uranium antimonide USb2 [#129], +1.5% [110] uniaxial strain by r²SCAN => DOS near E_F (about ±0.4 eV) 0.819 states/eV per atom, largest single-site spin moment (m_max) 2.102 μ_B; vs experiment: unstrained USb2 (P4/nmm): ordered moment 1.88 μB (for U)
Dy2Pd3ZnSi4 [P-4m2] by MACE-MPA-0 (machine-learned potential) => bulk modulus B 122 GPa
Nb-Cu compound NbCu2 [#191] by MACE-MPA-0 (machine-learned potential) => bulk modulus B 181 GPa
copper zirconium fluoride CuZrF6 [#148] by AM05 => near-E_F spin polarization -97.53 %, largest single-site spin moment (m_max) 0.743 μ_B